Crystal; Symmetry; System; Functional; Remark; Result; expt.
tetragonal Pt2CoSc3; P4/mmm; +1.5% equibiaxial strain in (001), other strain components zero; LDA; doubtful; total magnetic moment per atom 0.0 Bohr magnetons per atom; -
orthorhombic C2N2S3; Pnma; -; evGW0@r2SCAN; -; calculated min. direct gap 5.702 eV; -
orthorhombic In3Zr2Sc; Cmmm; -3.6% equibiaxial strain in (010), other strain components zero; MACE-MPA-0 (machine-learned potential); -; "energy relative to the unstrained structure 40.34 meV atom⁻¹; average in-plane stress (tensile positive) -8.886 GPa"; -
orthorhombic CSe2; Cmce; -; MS-B86bl; -; calculated energy gap 2.1 eV; -
tetragonal In2AuAsS2; I-4m2; -; LDA; -; formation energy -0.3 eV/atom; -
Sn2GeSSe5; P3m1; -; rVV10; -; lowest optical phonon frequency at Γ (imaginary shown as negative) 19.08 cm^-1; -
BaSrAg2BiSb; Imm2; -; SevenNet-0 (machine-learned potential); -; "arithmetic mean of the Voigt and Reuss shear moduli 14.63 GPa; VRH Young's modulus 38.65 GPa; Poisson's ratio (Voigt–Reuss–Hill average) 0.321; aggregate compressional wave velocity VP 2.881 km/s; polycrystalline transverse sound velocity 1.481 km/s; θD from the mean sound velocity 155.5 K"; -
tetragonal Ni7Fe6Co; P4/mmm; -; PET-OMat-S (machine-learned potential); -; formation energy -0.1 eV/atom; -
hexagonal InCu2AgNi2; P-6m2; -; SevenNet-l3i5 (machine-learned potential); -; V/N 14 Å³ per atom; -
Ru7Ni; Pmmm; -; MACE-MPA-0 (machine-learned potential); -; V/N 14 Å³ per atom; -
HfZr2Pt4Bi4; I-42m; on the lattice of HfZr2Pt4Sb4; HSEsol; -; calculated energy gap 0.8 eV; -
tetragonal Cu3Co4; I4/mmm; -; HSE06; doubtful: the run may have ended in a false, metastable or unconverged electronic or spin state; total magnetic moment per atom 1.1 Bohr magnetons per atom; -
AgAlS2; P3m1; -; B3PW91; -; calculated energy gap 3.1 eV; AgAlS2 (I-42d): band gap 3.13 eV (single crystal, room-temperature gap)
MoGe3S4Se4; P3m1; -; r2SCAN+rVV10; -; V/N 21 Å³ per atom; -
tetragonal In3Sc4N7; I4mm; -; vdW-DF-C09; doubtful: the gap is so narrow that the bands may be inverted; electron effective mass 0.25 m_0; -
hexagonal AlRbSbH; P63mc; -; HLE17; -; electron effective mass 0.16 m_0; -